Simulation summary

We ran r²SCAN on CaZn<sub>2</sub>P<sub>2</sub> in P-3m1, trigonal and found that its cohesive energy is 3.21 eV per atom.
In the lab, SrCl2 (Fm-3m) shows a volume of 28.30 Å³/atom (diffraction). We ran revPBE on fluorite-type SrCl<sub>2</sub> and found that its volume is 30 Å³ per atom.
In the lab, PdGa (P213) shows a formation enthalpy of -143 kJ/mol (give or take 0.024, by high-temperature direct synthesis calorimetry). When B20 PdGa is calculated with PBEsol, the energy of formation is -0.7 eV per atom.
When K<sub>3</sub>NaSn<sub>3</sub>Se<sub>8</sub> in P4/nbm, tetragonal is calculated with PBE0, the energy of formation is -0.9 eV per atom.
In experiments on K3SbS4 (Cmc21), the volume is 29.12 Å³/atom (diffraction). When K3SbS4 in Cmc21 is calculated with r²SCAN-L, the volume is 29 Å³ per atom.
We ran r²SCAN+rVV10 on Ba2GdInTe5 in Cmc21 and found that its energy of formation is -1.6 eV per atom.
Experimentally, Cu2ZnSiS4 (Pmn21) has a band gap of 3.04 eV (orthorhombic, wurtzite-derived). When Cu2ZnSiS4 in Pmn21 (on the r2SCAN structure) is calculated with HISS, the theoretical band gap is 3.2 eV.
We ran SCAN on mullite-type Bi<sub>2</sub>Ga<sub>4</sub>O<sub>9</sub> and found that its isotropic shear modulus is 56.3 GPa, its isotropic Young's modulus is 143 GPa, its isotropic Poisson's ratio is 0.269, its elastic constant C11 is 145 GPa, its elastic constant C12 is 73.8 GPa and its elastic constant C13 is 63.4 GPa.
We ran vdW-DF2 on CsErZnSe<sub>3</sub> in Cmcm, orthorhombic and found that its energy of formation is -1.5 eV per atom.
As measured, Bi4GeTe7 (P-3m1) has a band gap of 0.21 eV (electrical resistivity). When Bi<sub>4</sub>GeTe<sub>7</sub> in P-3m1, trigonal is calculated with HSEsol, the theoretical band gap is 0.9 eV.
Experiment gives TaV2 (Fd-3m) a shear modulus of 47.8 GPa (10 K, resonant ultrasound spectroscopy) and a Poisson's ratio of 0.375 (300 K, resonant ultrasound spectroscopy). Experiment gives TaV2 (alloy, Im-3m) a Young's modulus of 143.8 GPa (295 K, resonant ultrasound spectroscopy). When C15 TaV<sub>2</sub> in Fd-3m, cubic is calculated with r²SCAN0, the isotropic shear modulus is 91.0 GPa, the isotropic Young's modulus is 237 GPa, the isotropic Poisson's ratio is 0.304, the elastic constant C11 is 312 GPa, the elastic constant C12 is 147 GPa and the elastic constant C13 is 147 GPa.
As measured, BaNd2Ti3O10 (phase not stated) has a static permittivity of 60 (ceramic, at 4.2 GHz). We ran r²SCAN+D3 on BaNd<sub>2</sub>Ti<sub>3</sub>O<sub>10</sub> in P2<sub>1</sub>/m, monoclinic (remark: it relaxed far from the starting structure) and found that its static permittivity is 67.